Computed values

## pyrite-type palladium diselenide, (001) surface plane, 6.3 Å thick
PBE results
work function φ: 5.11 eV
experiment: PdSe2 (puckered pentagonal layered, Pbca): work function = 4.88 eV (film, 20 layers, Kelvin probe force microscopy)

## TaNbCN (P6_3mc), neutral vacant Nb site, (0001) biaxial strain ε = -0.8%, 32-atom cell, relative to the pure elements
PBEsol results
E_f: 2.82 eV

## GaS (P63mc), sheet, 2 layers
PBE0@PBE results
ionisation energy: 6.82 eV
experiment: GaS (P63/mmc): ionisation energy = 6.5 eV

## NiCdZnSn (P3m1)
SevenNet-l3i5 (machine-learned potential) results
incompressibility: 59 GPa

## Cu3Se2 (Cm), neutral Cu vacancy (8-fold site), 30-atom cell
r2SCAN results
remark: doubtful
mean density of states in a window of roughly ±0.4 eV centred on EF: 0.599 states/eV per atom

## SnPt2Se6 (P-3m1), Sb atom occupying a Se lattice site (site 2 of 3), x_Sb = 16.7%
PBEsol results
mean density of states in a window of roughly ±0.4 eV centred on EF: 0.292 states/eV per atom

## ordered PbS0.8Te0.2 (I4/m), (110) surface plane, 20.1 Å thick
PBEsol results
electron affinity χ: 3.73 eV

## fcc calcium metal (Fm-3m), (110) surface plane, 9.8 Å thick
PBEsol results
work function φ: 2.54 eV
experiment: Ca (Fm-3m): work function = 2.87 eV

## WMoSSe3 (P3m1)
rev-vdW-DF2 results
calculated width of the largest electronic gap close to EF: 0.573 eV
calculated HOMO-LUMO gap: 0.573 eV

## ZnTe (F-43m), (110) surface, 6.4 Å film
bond-order (force field) results
surface formation energy: 0.74 J/m^2
experiment: surface energy = 0.56 J/m² ((110) face, fracture energy, fracture experiments)

## FePtNi (P1)
EAM (force field) results
volume: 12.0 A^3/atom

## 3C-carborundum, (110) surface plane, 9.3 Å film with H-terminated surfaces
GLLB-SC results
calculated energy gap: 3.47 eV
experiment: bulk SiC (cubic, F-43m): band gap = 2.39 eV (300 K)

## ordered In1.5Ga0.5S3 (R3)
TPSS results
calculated width of the largest electronic gap close to EF: 0.717 eV
calculated HOMO-LUMO gap: 0.717 eV

## BaZrPI (R3m), (11-20) surface plane, 6.1 Å thick
PBEsol results
surface formation energy: 0.59 J/m^2

## thortveitite-type indium digermanate, (110) surface plane, 5.3 Å thick
PBE results
electron affinity χ: 5.84 eV

## Zn9Te8Cl (Cm), short dopant–dopant distance
HSE06 results
calculated width of the largest electronic gap close to EF: 2.495 eV
calculated HOMO-LUMO gap: 2.495 eV